Crystal & Space group & System & Method & Bulk modulus B [GPa] & observed \\
\hline
rhombohedral Ta$_{2}$TiB$_{6}$ & R$\bar{3}$m, rhombohedral & - & GGA-PBEsol & 303 & - \\
B2 cobalt monoaluminide & - & - & DFT-LDA & 207 & bulk modulus 162 GPa (CsCl type) \\
rock-salt zirconium monocarbide & Fm$\bar{3}$m, cubic & P = 6 GPa & GGA-PBE & 247 & ZrC (Fm-3m) at ambient pressure: bulk modulus 206 GPa (298 K) \\
Nb2TiC3 & P-3m1 & - & GGA-PBEsol & 302 & - \\
CuAu-ordered GaP$_{0.5}$As$_{0.5}$ & - & -1% isotropic strain within the (001) plane & GGA-PBEsol & 81 & - \\
rock-salt strontium sulphide & Fm$\bar{3}$m, cubic & P = 2 GPa & PET-OMAD-S (machine-learned potential) & 61 & SrS (Fm-3m) at ambient pressure: bulk modulus 58 GPa \\
TaNb2C3 & P-3m1 & - & r2SCAN meta-GGA & 320 & - \\
rock-salt rubidium fluoride & Fm$\bar{3}$m, cubic & - & GGA-PBE & 25 & bulk modulus 27.72 GPa (NaCl structure, 298 K, from single-crystal elastic constants) \\
antifluorite Na2Se & Fm-3m & - & DFT-LDA & 29 & - \\
cubic Cu$_{3}$AgI$_{4}$ & P$\bar{4}$3m, cubic & - & GFN1-xTB (tight binding) & 50 & - \\
zinc-blende beryllium selenide & F$\bar{4}$3m, cubic & P = 10 GPa & GGA-PBEsol & 117 & BeSe (zinc blende (B3), F-43m) at ambient pressure: bulk modulus 92.2 GPa (powder, 300 K) \\
tetragonal RuCuAl$_{2}$ & P4/mmm, tetragonal & - & GGA-PBEsol & 172 & - \\